First-principles data

When B20 cobalt monogermanide is calculated with DFT-PBEsol, the volume per atom is 12.0 A^3/atom.

When hexagonal close-packed metallic rhodium is calculated with PET-MAD-S 1.6 (machine-learned potential), the volume per atom is 13.8 A^3/atom. As measured, Rh (Fm-3m) has a volume of 13.75 Å³/atom (diffraction).

We ran DFT-PBEsol on monoclinic HfS₄Sn (Pc) and found that its volume per atom is 19.8 A^3/atom.

When monoclinic CdO₆Sn₂Zn (Cm) is calculated with SCAN, the volume per atom is 13.0 A^3/atom.

We ran DFT-PBE on orthorhombic CuSn₄ (Ccce) and found that its volume per atom is 24.7 A^3/atom.

When tetragonal O₄TaW (P4̄2₁m) is calculated with SevenNet-l3i5 (machine-learned potential) (remark: doubtful: it relaxed to a cell whose proportions differ from the given one's by over 8%), the volume per atom is 12.6 A^3/atom.

When MgPb3O4 (I4mm) is calculated with rev-vdW-DF2, the volume per atom is 19.5 A^3/atom.

We ran DFT (r2SCAN) on BaSrZr2O6 (Cmmm) and found that its volume per atom is 14.5 A^3/atom.

When monoclinic Pb₃SSe₄Sn₂ (Cm) is calculated with DFT (r2SCAN), the volume per atom is 28.4 A^3/atom.

When orthorhombic RhRu₃ (Cmcm) is calculated with DFT-PBE, the volume per atom is 13.8 A^3/atom.

We ran Stillinger-Weber (force field) on hexagonal ordered HgS₀.₅Se₀.₅ (P6₃mc) and found that its volume per atom is 26.6 A^3/atom.

When monoclinic SeSn₃Te₂ (C2/m) is calculated with MACE-MPA-0 (machine-learned potential), the volume per atom is 31.0 A^3/atom.

We ran PET-OMat-S+D3(BJ) (machine-learned potential) on HfTiS4 (C2/c) and found that its volume per atom is 19.9 A^3/atom.

We ran MACE-MPA-0 (machine-learned potential) on tetragonal BeO₂Zn (I4̄2d) and found that its volume per atom is 9.3 A^3/atom.

We ran SevenNet-0 (machine-learned potential) on tetragonal AlIn₂P₂Sb (I4mm) and found that its volume per atom is 23.8 A^3/atom.

We ran vdW-DF-cx on cubic ordered Cs₀.₂₅Rb₀.₇₅Cl (Im3̄m) and found that its volume per atom is 30.0 A^3/atom.

When cubic perovskite lanthanum aluminum oxide is calculated with DFT-PBE, the volume per atom is 11.1 A^3/atom. Measurements on LaAlO3 (Pm-3m) find a volume of 11.11 Å³/atom (diffraction).

When hexagonal HfRhSi (P6̄2m) is calculated with DFT (r2SCAN), the volume per atom is 15.7 A^3/atom.

We ran PET-OMat-S (machine-learned potential) on rock-salt PbTe (Fm-3m) and found that its volume per atom is 35.5 A^3/atom. Experiment gives it a volume of 29.18 Å³/atom (diffraction).

When monoclinic GeHf₂N₈Si₃ (Pm) is calculated with PET-OMAD-S (machine-learned potential), the volume per atom is 12.5 A^3/atom.

When NaBi (P4/mmm) is calculated with DFT-PBEsol, the volume per atom is 27.8 A^3/atom.

When rhombohedral CuInSTe (R3m) is calculated with DFT-PBEsol, the volume per atom is 25.3 A^3/atom.

We ran PET-MAD-S 1.6 (machine-learned potential) on hcp magnesium metal and found that its volume per atom is 22.8 A^3/atom. In the lab, Mg (P63/mmc) shows a volume of 23.79 Å³/atom (diffraction).

When rhombohedral AgCl₄Li₂Na (R3m) is calculated with PET-OMat-S (machine-learned potential), the volume per atom is 19.9 A^3/atom.

When tetragonal ordered Ta₀.₅Nb₀.₅Te₄ (P422) is calculated with DFT (r2SCAN), the volume per atom is 30.4 A^3/atom.

We ran DFT-PBE on trigonal Al₅InN₆ (P31m) and found that its volume per atom is 11.4 A^3/atom.

We ran DFT-PBEsol on MnFe2Co (P4mm) and found that its volume per atom is 10.9 A^3/atom.

When trigonal Co₂NiSi₆ (P3̄m1) is calculated with DFT-PBE, the volume per atom is 12.9 A^3/atom.

We ran r2SCAN+D3(BJ)-ATM on sulvanite copper niobium selenide and found that its volume per atom is 22.2 A^3/atom.

When baddeleyite-type titania is calculated with PET-MAD-S 1.6 (machine-learned potential), the volume per atom is 9.8 A^3/atom. Experimentally, it has a volume of 8.68 Å³/atom (diffraction).

We ran DFT-PBE on α-cristobalite GeO2 (P41212) and found that its volume per atom is 15.7 A^3/atom. Experiment gives GeO2 (P42/mnm) a volume of 9.21 Å³/atom (diffraction).

We ran PET-OMAD-S+D3(BJ) (machine-learned potential) on orthorhombic Ga₂InN₃ (Cmc2₁) and found that its volume per atom is 12.4 A^3/atom.